Calculated properties

* WMoSe4 in P-3m1, on the lattice of WMoS4: LDA calculated smallest direct gap 1.415 eV [measured: unstrained WMoSe4 (alloy, P63/mmc): smallest direct gap 1.6 eV (80 K, reflectance)]